Formula; Symmetry; System; Functional; Result; measured
PrMg5Pt2; Immm; -; DFT (PBEsol); atomic volume 21.2 Å³/atom; -
K3SbS3; R3c; -; DFT (PBE); ΔHf -0.98 eV/atom; -
orthorhombic SrCrO2; No. 38; -; r²SCAN+U; crystallographic density Dx 5.08 g cm⁻³; -
Zr2MnCo4Sn; I41/amd; -; DFT (PBE); net magnetization 0.88 Bohr magnetons per atom; -
LuBiF6; Pmc21; -; r2SCAN meta-GGA; "crystallographic density Dx 8.05 g cm⁻³; energy relative to competing phases 12 meV per atom; cohesion energy 4.98 eV/atom"; -
orthorhombic CrRuOs; No. 40; -; r2SCAN meta-GGA; atomic volume 13.4 Å³/atom; -
orthorhombic CrSiO2F2; No. 63; -; HSE06 hybrid DFT; theoretical VBM–CBM gap 4.47 eV; -
hexagonal BaHgO2; No. 182; -; r2SCAN meta-GGA; atomic volume 21.2 Å³/atom; volume = 20.59 Å³/atom (diffraction)
hexagonal ThPd2Al3; No. 191; non-spin-polarized; DFT (PBE); atomic volume 18.4 Å³/atom; -
orthorhombic Cs2As3; No. 69; -; r2SCAN meta-GGA; theoretical smallest direct band-gap energy Eg,dir 0.71 eV; -
orthorhombic W2CoB2; No. 71; non-spin-polarized; r2SCAN meta-GGA; B0 359 GPa; -
inverse perovskite Sr3SbN; -; -; r²SCAN+rVV10; "crystallographic density Dx 4.81 g cm⁻³; energy relative to competing phases -105 meV per atom; cohesion energy 3.85 eV/atom"; -
monoclinic LaNb3WO12; No. 6; -; r2SCAN meta-GGA; net magnetization 0.00 Bohr magnetons per atom; -
tetragonal Cs2HgCl4; No. 139; -; r2SCAN meta-GGA; atomic volume 35.2 Å³/atom; Cs2HgCl4 (Pnma): volume = 35.38 Å³/atom (diffraction)
cubic Sr2Sn; No. 225; -; r²SCAN+rVV10; "crystallographic density Dx 3.86 g cm⁻³; energy relative to competing phases 32 meV per atom; cohesion energy 3.19 eV/atom"; Sr2Sn (NiSiTi type, Pnma): density = 4.29 g/cm³ (X-ray diffraction)
Y4Ge2BrCl3; Pm; -; HSEsol; "theoretical smallest direct band-gap energy Eg,dir 0.46 eV; crystallographic density Dx 4.13 g cm⁻³; energy relative to competing phases 0 meV per atom"; -
triclinic Tl4Pb3P4S15; No. 1; -; r2SCAN meta-GGA; atomic volume 27.4 Å³/atom; -
rhombohedral Sr3Ca3P4; No. 155; -; LAK; net magnetization 0.00 Bohr magnetons per atom; -
orthorhombic RhPd2Pt6; No. 71; -; DFT (PBE); ΔHf -0.01 eV/atom; -
Ni-diopside (CaNiSi2O6); -; -; DFT (PBE); net magnetization 0.00 Bohr magnetons per atom; -
VAs; P63/mmc; -; DFT (PBEsol); atomic volume 14.6 Å³/atom; -
trigonal VO; No. 156; -; r²SCAN+U; "largest local moment 2.18 μB; magnetic polarization J 0.00 T; energy of the lowest non-ferromagnetic order relative to the ferromagnetic state -312 meV per magnetic atom"; -
triclinic RuMo2Se4; No. 1; -; r2SCAN meta-GGA; ΔHf -0.63 eV/atom; -
ZrO2; I4/mmm; -; r2SCAN meta-GGA; "crystallographic density Dx 3.07 g cm⁻³; energy relative to competing phases 228 meV per atom; cohesion energy 7.31 eV/atom"; ZrO2 (phase not stated): density = 6.1 g/cm³ (structural zirconia ceramic), cohesive energy = 7.6 eV per atom